Calculations on the (11-20) surface of CdHfO3 (space group R3c) (8.3 Å film) with DFT (PBEsol) yield an ionisation energy of 6.32 eV.
Calculations on S on the P site (S_P) (next to 6 Nb) in TaNb5As3P3 (space group No. 5) (1 in 9) with DFT (PBEsol) yield a substitution energy of -0.29 eV.
With DFT (PBE), we obtain for the neutral B interstitial (B_i) in Re2N (space group No. 194) (24-atom cell, N-rich) (remark: doubtful: it includes the strain energy of another functional's geometry) a defect formation enthalpy ΔH_f of 2.28 eV.
Calculations on a two-dimensional crystal of Zr3Se2S4 with MS2 yield a conduction band minimum below the vacuum level of 5.18 eV.
Calculations on a (1 0 0)-oriented surface of TiNbGe2Si2 (space group No. 5) (4.3 Å film) with DFT (PBEsol) yield a γ_surf of 1.68 J/m2.
With DFT (PBE), we obtain for a (10-11)-oriented surface of hexagonal close-packed Y (10.9 Å film) a density of states within about 0.2 eV of the Fermi energy of 2.133 states/eV per atom.
Calculations on SnPtS4 (space group No. 12) with r2SCAN+D3(BJ) yield a heat of formation of -0.55 eV atom⁻¹.
With DFT (PBE), we obtain for a (1 0 0)-oriented surface of BaLi2GeS4 (space group No. 121) (16.7 Å film) an ionisation energy of 6.12 eV.
Calculations on a film, in (111) orientation, of Mg2Si (about 15 Å thick, with Be for the outermost Mg) with DFT (PBEsol) yield a theoretical electronic band gap of 0.22 eV.
With r2SCAN+rVV10, we obtain for the (100) surface of PtNiAl2 (space group P21) (14.2 Å film) (remark: doubtful: it includes the strain energy of another functional's geometry) a γ_surf of 1.96 J/m2.
Calculations on a (0 1 0)-oriented surface of InVO4-V (5.7 Å film) with DFT (PBE) yield a conduction band minimum below the vacuum level of 5.92 eV.
With DFT (PBE), we obtain for TaNbB4 (space group Immm) a density of states within about 0.4 eV of the Fermi energy of 0.329 states/eV per atom, a directionally averaged bare plasma frequency of 8.130 eV, a (ρλ)_avg over directions of 6.535 10⁻¹⁶ Ω m² and an energy of mixing ΔE_mix (reference states: TaB2 and NbB2, both in space group P6/mmm) of -5.252 meV/atom.
With rSCAN, we obtain for Ge2SiN4 (space group Imma) a theoretical max. energy gap near E_F of 2.890 eV and a theoretical E_LUMO − E_HOMO of 2.890 eV.
Calculations on a neutral vacancy on the Al sublattice (V_Al) (site 2 of 3) in In3Al3P5As (space group No. 156) (36-atom cell) with DFT (PBEsol) yield an average outward movement of the atoms coordinating the defect site of -0.053 Å and a largest displacement of a host atom of 0.497 Å.
With DFT-LDA, we obtain for Pt6SiGe2 (space group P-6) (remark: doubtful: it includes the strain energy of another functional's geometry) a heat of formation of -0.42 eV atom⁻¹.
With DFT (PBEsol), we obtain for a (11-20)-oriented surface of ordered Ge0.75Sn0.25 (space group No. 156) (4.2 Å film, hydrogen-capped) a γ (relative to bulk and molecular H2) of 0.322 J/m2.
Calculations on TaWCN (space group Cm) with DFT (PBE) yield a density of states within about 0.4 eV of the Fermi energy of 0.105 states/eV per atom.
With PBE+D3(BJ), we obtain for As2Te3 (space group No. 12) (remark: doubtful: the gap is so narrow that the bands may be crossed or inverted) a theoretical electronic band gap of 0.13 eV. Experiment gives it a band gap of 1.0 eV (monoclinic, 0 K).
With PBE+D3, we obtain for a (11-20)-oriented surface of InAlPAs (space group No. 156) (4.1 Å film) a conduction band minimum below the vacuum level of 3.77 eV.
Calculations on a two-dimensional crystal of 2H-WS2 (space group No. 194) (3 layers) with rev-vdW-DF2 yield a mean nearest-neighbour distance of 2.416 Å, a z_max − z_min of the atomic positions of 15.58 Å and an average interlayer distance d of 6.214 Å.
Calculations on a two-dimensional crystal of TiS3 (space group No. 11) (1 layer) with PBE+D3(BJ) yield a heat of formation of -1.08 eV atom⁻¹.
Calculations on a (0 0 1)-oriented surface of orthorhombic TiNiSi (3.5 Å film) with DFT (PBEsol) yield an electron work function of 3.93 eV.
With PBE0@PBE, we obtain for neutral interstitial S (S_i) in MoSSe (space group No. 187) (24-atom cell) a theoretical max. energy gap near E_F of 1.598 eV and a theoretical E_LUMO − E_HOMO of 1.598 eV. In the lab, MoSSe (P3m1) shows an optical gap of 1.78 eV (film, 1 layer, 0 K, photoluminescence of the neutral exciton).
Calculations on a (0 0 1)-oriented surface of IrPt4 (space group No. 87) (7.9 Å film) with SevenNet-0 (machine-learned potential) yield a γ_surf of 1.96 J/m2.